We ran PBEsol on Ca3AsBr3 (Pm-3m) and found that its theoretical band-gap energy is 1.5 eV.
We ran r2SCAN on Mo3Ti (#65) and found that its density ρ is 8.835 g cm⁻³, its mean nearest-neighbour distance is 2.710 Å, its unit cell dimension a is 3.157 Å, its b lattice parameter is 4.516 Å, its c-axis lattice parameter is 8.854 Å and its mean bond length between the Ti site and its 8 nearest neighbours is 2.745 Å.
When Mg5Se6Zn (#65) is calculated with PBEsol, the density ρ is 4.589 g cm⁻³, the mean nearest-neighbour distance is 2.690 Å, the unit cell dimension a is 5.423 Å, the b lattice parameter is 16.26 Å, the c-axis lattice parameter is 5.423 Å and the mean bond length between the Se site and its 6 nearest neighbours is 2.711 Å.
When a 2D sheet of AsBiS3 (in the BiSbS3 lattice) is calculated with LDA, the electron affinity χ is 5.6 eV.
Experiment gives AlHO2 (Cmc21) a volume of 8.16 Å³/atom (diffraction). When γ-AlHO2 (#36) is calculated with SevenNet-0+D3(BJ) (machine-learned potential), the mean atomic volume is 8 Å^3/atom.
When Ge7Si3 (#160) (biaxially strained by -0.8% in the (10-10) plane) is calculated with GFN1-xTB (tight binding), the mean atomic volume is 23 Å^3/atom.
We ran PBE on ZrTa2W3C6 (Cm) (+1.6% uniaxial strain along [010], other dimensions held) and found that its theoretical band-gap energy is 0.0 eV.
Measurements on ClK (Fm-3m) find an electron mass of 0.922 m_e (polaron mass, low temperature, cyclotron resonance). We ran r2SCAN on rocksalt ClK and found that its average electron effective mass is 0.44 mₑ.
When FeSSe (#31) is calculated with PET-OMAD-S (machine-learned potential) (remark: without LO-TO splitting), the top zone-centre optical mode is 399 cm⁻¹.
We ran PBE on cubic Cl3CsHg and found that its shear modulus (VRH average) is 10.08 GPa, its Young's modulus (Voigt–Reuss–Hill average) is 27.04 GPa, its stiffness matrix element C11 is 44.04 GPa, its stiffness matrix element C12 is 20.70 GPa, its stiffness matrix element C44 is 9.14 GPa and its isotropic Poisson ratio (VRH) is 0.342.
Experiment gives Si0.5Ge0.5 (alloy, amorphous) an optical gap of 1.45 eV (film, hydrogenated a-Si,Ge:H, about 50 at.% Ge, glow discharge, Tauc plot). We ran GW (G0W0 from PBEsol) on wurtzite GeSi (#186) and found that its theoretical band-gap energy is 0.9 eV.
When CoFe6In14Zr9 (#225) is calculated with PBE, the maximum local spin moment is 0.010 μB.
We ran r2SCAN on Cd2S3SeZn2 (#156) (remark: doubtful: it includes the strain energy of another functional's geometry) and found that its E_form is -0.9 eV per atom.
When Heusler Co2FeIn (#225) (3 GPa) is calculated with r2SCAN, the average v_F is 4.601 10⁵ m/s and the maximum local spin moment is 2.987 μB.
We ran PBEsol on Al6NbTa (#65) and found that its E_form is -0.4 eV per atom.
When PdNi3Si4 (Pm) is calculated with r2SCAN, the density of states N(E) averaged over approximately E_F ± 0.2 eV is 0.271 states/eV per atom.
When Pb2ZrTaO6 (P4/mmm) is calculated with r2SCAN, the unit cell dimension a is 5.821 Å, the c-axis lattice parameter is 4.108 Å, the density ρ is 9.336 g cm⁻³, the mean nearest-neighbour distance is 2.197 Å, the shortest O–neighbor distance in the first coordination shell is 1.998 Å and the first-shell O bond distance (max.) is 2.118 Å.
We ran PBEsol on AgMg4Ni3 (#65) and found that its E_form is -0.1 eV per atom.
We ran PBE on HgPSe2 (R-3m) (at 1.5 GPa) and found that its unit cell dimension a is 3.844 Å, its c-axis lattice parameter is 20.44 Å, its density ρ is 7.416 g cm⁻³, its mean nearest-neighbour distance is 2.724 Å, its shortest P–neighbor distance in the first coordination shell is 2.641 Å and its first-shell P bond distance (max.) is 2.641 Å.
When LiNi2SnF9 (Cccm) is calculated with PBE+U, the mean atomic volume is 12 Å^3/atom.
We ran r2SCAN+rVV10 on CdI2-type Te2Ti (remark: without LO-TO splitting) and found that its top zone-centre optical mode is 272 cm⁻¹.
We ran r2SCAN on B3Ga3N4P2 (#156) and found that its density of states N(E) averaged over approximately E_F ± 0.4 eV is 0.224 states/eV per atom.
We ran MACE-MPA-0 (machine-learned potential) on NiSn3P4 (I-42m) and found that its shear modulus (VRH average) is 15.43 GPa, its Young's modulus (Voigt–Reuss–Hill average) is 43.04 GPa, its stiffness matrix element C11 is 86.04 GPa, its stiffness matrix element C12 is 59.44 GPa, its stiffness matrix element C13 is 60.46 GPa and its stiffness matrix element C33 is 79.09 GPa.
When CdFeO2 (#123) is calculated with PBEsol, the bulk modulus B_0 is 164 GPa.
We ran PBE0@PBE on InGaAl4As6 (P3m1) (on the lattice of InGaAl4P6) and found that its theoretical E_g^dir is 2.591 eV.
When BaSrPt2As2 (P-3m1) (-2% uniaxial strain along [11-20]) is calculated with PBEsol, the unit cell dimension a is 4.284 Å, the c-axis lattice parameter is 9.286 Å, the density ρ is 8.744 g cm⁻³, the mean nearest-neighbour distance is 2.748 Å, the shortest Pt–neighbor distance in the first coordination shell is 2.450 Å and the first-shell Pt bond distance (max.) is 2.465 Å.
When Ga2AlN3 (alloy, P63mc) is measured, the band gap is 4.09 eV (film, photoluminescence peak). When Ga2AlN3 (Cm) (-1.5% biaxial strain in the (100) plane) is calculated with HSE06@PBE, the theoretical E_g^dir is 3.765 eV.
We ran MEAM (force field) on Co7Mn (#123) and found that its min. optical phonon freq. at Γ (imag. as negative) is 73.36 cm⁻¹.
When a 2D sheet of Cl3Sc is calculated with HSE06, the electron affinity χ is 3.7 eV.
When a 2D sheet of Se4SnZr is calculated with r2SCAN (remark: doubtful: it includes the strain energy of another functional's geometry), the E_form is -0.9 eV per atom.
When Al2N6Sc3Y (#12) is calculated with PBE, the average electron effective mass is 0.24 mₑ.
We ran PBEsol on Al5CuMoW (#123) and found that its unit cell dimension a is 3.755 Å, its c-axis lattice parameter is 8.178 Å, its density ρ is 6.887 g cm⁻³, its mean nearest-neighbour distance is 2.655 Å, its shortest Al–neighbor distance in the first coordination shell is 2.655 Å and its first-shell Al bond distance (max.) is 2.847 Å.